Calculated properties

MgS (magnesium monosulfide) in P4_2/mnm, -1% biaxial strain in the (110) plane
functional: PET-MAD-S 1.6+D3(BJ) (machine-learned potential)
mean lattice thermal conductivity at 300 K: 16.59 W/(m K)
lattice thermal conductivity across the c axis at 300 K: 14.84 W/(m K)
lattice thermal conductivity along the c axis at 300 K: 20.09 W/(m K)
mean lattice thermal conductivity at 300 K with a single isotope of each element: 17.04 W/(m K)

PtS2 (platinum disulphide) in P6_3mc
functional: r²SCAN+D3(BJ)
mean lattice thermal conductivity at 300 K: 99.17 W/(m K)
lattice thermal conductivity across the c axis at 300 K: 147.0 W/(m K)
lattice thermal conductivity along the c axis at 300 K: 3.547 W/(m K)
mean lattice thermal conductivity at 300 K with a single isotope of each element: 104.3 W/(m K)
experiment: PtS2 (P-3m1): thermal conductivity 85.6 W/(m K) (film, 4 nm, in the basal plane, 295 K, optothermal Raman)

AgCuAl2O4 in P-6m2, +1% biaxial strain in the (0001) plane
functional: PET-OMAD-S (machine-learned potential)
mean lattice thermal conductivity at 300 K: 28.36 W/(m K)
lattice thermal conductivity across the c axis at 300 K: 31.93 W/(m K)
lattice thermal conductivity along the c axis at 300 K: 21.22 W/(m K)
mean lattice thermal conductivity at 300 K with a single isotope of each element: 28.58 W/(m K)

Li2TaNbO4 in P-6m2, 1 + 1 superlattice
functional: PET-OMat-S+D3(BJ) (machine-learned potential)
mean lattice thermal conductivity at 300 K: 19.60 W/(m K)
lattice thermal conductivity across the c axis at 300 K: 27.95 W/(m K)
lattice thermal conductivity along the c axis at 300 K: 2.909 W/(m K)
mean lattice thermal conductivity at 300 K with a single isotope of each element: 19.80 W/(m K)

wurtzite zinc telluride in P6_3mc, +0.75% biaxial strain in the (10-10) plane
functional: PET-MAD-S 1.6 (machine-learned potential)
mean lattice thermal conductivity at 300 K: 23.41 W/(m K)
lattice thermal conductivity across the c axis at 300 K: 23.30 W/(m K)
lattice thermal conductivity along the c axis at 300 K: 23.63 W/(m K)
mean lattice thermal conductivity at 300 K with a single isotope of each element: 24.48 W/(m K)
experiment: unstrained ZnTe (F-43m): thermal conductivity 18 W/(m K) (300 K); unstrained ZnTe (cubic, F-43m): thermal conductivity 18 W/(m K) (300 K)

Sr2PbO4-type dicadmium stannate
functional: PET-OMat-S (machine-learned potential)
mean lattice thermal conductivity at 300 K: 4.643 W/(m K)
mean lattice thermal conductivity at 300 K with a single isotope of each element: 4.683 W/(m K)

ordered Mg0.6Cd0.4O in I4/mmm
functional: PET-OMAD-S (machine-learned potential)
mean lattice thermal conductivity at 300 K: 5.259 W/(m K)
lattice thermal conductivity across the c axis at 300 K: 6.622 W/(m K)
mean lattice thermal conductivity at 300 K with a single isotope of each element: 5.327 W/(m K)

Mg2ZnN2 in I4/mmm
functional: PET-OMat-S (machine-learned potential)
mean lattice thermal conductivity at 300 K: 9.368 W/(m K)
lattice thermal conductivity across the c axis at 300 K: 9.251 W/(m K)
lattice thermal conductivity along the c axis at 300 K: 9.601 W/(m K)
mean lattice thermal conductivity at 300 K with a single isotope of each element: 9.749 W/(m K)

TeO3 in R-3c
functional: r2SCAN
mean lattice thermal conductivity at 300 K: 60.39 W/(m K)
lattice thermal conductivity across the c axis at 300 K: 51.39 W/(m K)
lattice thermal conductivity along the c axis at 300 K: 78.39 W/(m K)
mean lattice thermal conductivity at 300 K with a single isotope of each element: 62.72 W/(m K)

ordered CdS0.5Se0.5 in Pmm2
functional: PET-MAD-S 1.6+D3(BJ) (machine-learned potential)
mean lattice thermal conductivity at 300 K: 4.943 W/(m K)
mean lattice thermal conductivity at 300 K with a single isotope of each element: 5.055 W/(m K)

K2Mg2AsSb in P4mm
functional: PET-MAD-S 1.6 (machine-learned potential)
mean lattice thermal conductivity at 300 K: 3.056 W/(m K)
lattice thermal conductivity across the c axis at 300 K: 3.962 W/(m K)
lattice thermal conductivity along the c axis at 300 K: 1.243 W/(m K)
mean lattice thermal conductivity at 300 K with a single isotope of each element: 3.095 W/(m K)

ordered Si0.5Ge0.5 in P6_3mc
functional: PET-MAD-S 1.6 (machine-learned potential)
mean lattice thermal conductivity at 300 K: 115.0 W/(m K)
lattice thermal conductivity across the c axis at 300 K: 121.7 W/(m K)
lattice thermal conductivity along the c axis at 300 K: 101.6 W/(m K)
mean lattice thermal conductivity at 300 K with a single isotope of each element: 160.2 W/(m K)

Cu3AsTe4 in I-42m, -2% uniaxial strain along [100]
functional: PET-OMat-S (machine-learned potential)
remark: metallic, and in good metals electrons carry most of the heat; the lattice part leaves out scattering by electrons, so may be too high
mean lattice thermal conductivity at 300 K: 3.978 W/(m K)
lattice thermal conductivity across the c axis at 300 K: 4.291 W/(m K)
lattice thermal conductivity along the c axis at 300 K: 3.352 W/(m K)
mean lattice thermal conductivity at 300 K with a single isotope of each element: 4.032 W/(m K)
experiment: unstrained Cu3AsTe4 (phase not stated): thermal conductivity 5.9 W/(m K) (300 K)

ordered CdTe0.75Se0.25 in P-43m
functional: r2SCAN
mean lattice thermal conductivity at 300 K: 4.800 W/(m K)
mean lattice thermal conductivity at 300 K with a single isotope of each element: 4.853 W/(m K)

Ba2CaMg6Sb6 in P-31m
functional: PET-OMat-S (machine-learned potential)
mean lattice thermal conductivity at 300 K: 2.283 W/(m K)
lattice thermal conductivity across the c axis at 300 K: 2.323 W/(m K)
lattice thermal conductivity along the c axis at 300 K: 2.201 W/(m K)
mean lattice thermal conductivity at 300 K with a single isotope of each element: 2.302 W/(m K)

BaTiO3 in P21/m
functional: PET-MAD-S 1.6 (machine-learned potential)
mean lattice thermal conductivity at 300 K: 2.352 W/(m K)
mean lattice thermal conductivity at 300 K with a single isotope of each element: 2.357 W/(m K)
experiment: BaTiO3 (P4mm): thermal conductivity 4.8 W/(m K) (250 K)

MgZnTe2 in P-4m2, 1 + 1 superlattice
functional: PBEsol
mean lattice thermal conductivity at 300 K: 9.937 W/(m K)
lattice thermal conductivity across the c axis at 300 K: 10.76 W/(m K)
lattice thermal conductivity along the c axis at 300 K: 8.286 W/(m K)
mean lattice thermal conductivity at 300 K with a single isotope of each element: 10.27 W/(m K)

CaCd2Sb2 in P-3m1, at 8 GPa
functional: PET-OMAD-S (machine-learned potential)
remark: doubtful
mean lattice thermal conductivity at 300 K: 1.948 W/(m K)
lattice thermal conductivity across the c axis at 300 K: 2.021 W/(m K)
lattice thermal conductivity along the c axis at 300 K: 1.803 W/(m K)
mean lattice thermal conductivity at 300 K with a single isotope of each element: 1.957 W/(m K)
experiment: CaCd2Sb2 (P-3m1) at ambient pressure: thermal conductivity 1.06 W/(m K) (295 K, less the electrons' part, measured total less a negligible Wiedemann-Franz part)

NaBeAs in P-6m2
functional: PBEsol
remark: doubtful: two programs disagree under PBEsol
mean lattice thermal conductivity at 300 K: 8.670 W/(m K)
lattice thermal conductivity across the c axis at 300 K: 11.75 W/(m K)
mean lattice thermal conductivity at 300 K with a single isotope of each element: 8.670 W/(m K)

HfZrO4 in Pmmn
functional: PET-MAD-S 1.6+D3(BJ) (machine-learned potential)
mean lattice thermal conductivity at 300 K: 3.644 W/(m K)
mean lattice thermal conductivity at 300 K with a single isotope of each element: 3.649 W/(m K)

ordered RuGe0.25Si0.75 in R3, at 8 GPa
functional: PET-OMat-S (machine-learned potential)
mean lattice thermal conductivity at 300 K: 7.193 W/(m K)
lattice thermal conductivity across the c axis at 300 K: 7.000 W/(m K)
lattice thermal conductivity along the c axis at 300 K: 7.579 W/(m K)
mean lattice thermal conductivity at 300 K with a single isotope of each element: 7.320 W/(m K)

CaB2C2 in I4/mcm
functional: PET-OMAD-S (machine-learned potential)
mean lattice thermal conductivity at 300 K: 32.58 W/(m K)
lattice thermal conductivity across the c axis at 300 K: 41.52 W/(m K)
lattice thermal conductivity along the c axis at 300 K: 14.70 W/(m K)
mean lattice thermal conductivity at 300 K with a single isotope of each element: 35.81 W/(m K)

spinel trihafnium tetranitride
functional: PET-OMat-S+D3(BJ) (machine-learned potential)
mean lattice thermal conductivity at 300 K: 12.59 W/(m K)
mean lattice thermal conductivity at 300 K with a single isotope of each element: 12.65 W/(m K)

ordered Zn0.8Hg0.2S in R3m
functional: r2SCAN
remark: doubtful
mean lattice thermal conductivity at 300 K: 2.986 W/(m K)
lattice thermal conductivity along the c axis at 300 K: 0.911 W/(m K)
mean lattice thermal conductivity at 300 K with a single isotope of each element: 3.111 W/(m K)

h-BN in P63/mmc, +1% uniaxial strain along [11-20]
functional: r²SCAN+rVV10
remark: doubtful: two programs disagree under rev-vdW-DF2
mean lattice thermal conductivity at 300 K: 291.7 W/(m K)
lattice thermal conductivity along the c axis at 300 K: 8.547 W/(m K)
mean lattice thermal conductivity at 300 K with a single isotope of each element: 351.7 W/(m K)
experiment: unstrained BN (hexagonal (α-BN), P63/mmc): thermal conductivity 2.9 W/(m K) (along c); unstrained BN (α (hexagonal), P63/mmc): thermal conductivity 20 W/(m K) (ceramic)

ordered Mg0.5Zn0.5O in P4/nmm, 4 + 4 superlattice
functional: PBEsol
mean lattice thermal conductivity at 300 K: 9.816 W/(m K)
lattice thermal conductivity across the c axis at 300 K: 10.30 W/(m K)
lattice thermal conductivity along the c axis at 300 K: 8.844 W/(m K)
mean lattice thermal conductivity at 300 K with a single isotope of each element: 10.00 W/(m K)

ordered Ga0.5Al0.5N in R-3m, at 3 GPa
functional: r2SCAN
remark: doubtful
mean lattice thermal conductivity at 300 K: 23.11 W/(m K)
lattice thermal conductivity across the c axis at 300 K: 22.93 W/(m K)
lattice thermal conductivity along the c axis at 300 K: 23.47 W/(m K)
mean lattice thermal conductivity at 300 K with a single isotope of each element: 23.31 W/(m K)

ordered Ba0.2Ca0.8O in C2/m
functional: r2SCAN
remark: doubtful
mean lattice thermal conductivity at 300 K: 2.917 W/(m K)
mean lattice thermal conductivity at 300 K with a single isotope of each element: 2.929 W/(m K)

In4BiSb3 in P-43m
functional: PBEsol
mean lattice thermal conductivity at 300 K: 5.425 W/(m K)
mean lattice thermal conductivity at 300 K with a single isotope of each element: 5.433 W/(m K)

SrGeTeO6 in P312
functional: PET-OMAD-S (machine-learned potential)
mean lattice thermal conductivity at 300 K: 7.791 W/(m K)
lattice thermal conductivity across the c axis at 300 K: 9.591 W/(m K)
lattice thermal conductivity along the c axis at 300 K: 4.191 W/(m K)
mean lattice thermal conductivity at 300 K with a single isotope of each element: 7.916 W/(m K)

chalcopyrite BeGeN2, -0.8% biaxial strain in the (100) plane
functional: PET-MAD-S 1.6 (machine-learned potential)
mean lattice thermal conductivity at 300 K: 80.77 W/(m K)
lattice thermal conductivity across the c axis at 300 K: 79.79 W/(m K)
lattice thermal conductivity along the c axis at 300 K: 82.74 W/(m K)
mean lattice thermal conductivity at 300 K with a single isotope of each element: 98.84 W/(m K)

Cu4TiSe4 in I-42m
functional: r2SCAN
remark: doubtful
mean lattice thermal conductivity at 300 K: 3.276 W/(m K)
lattice thermal conductivity along the c axis at 300 K: 2.943 W/(m K)
mean lattice thermal conductivity at 300 K with a single isotope of each element: 3.288 W/(m K)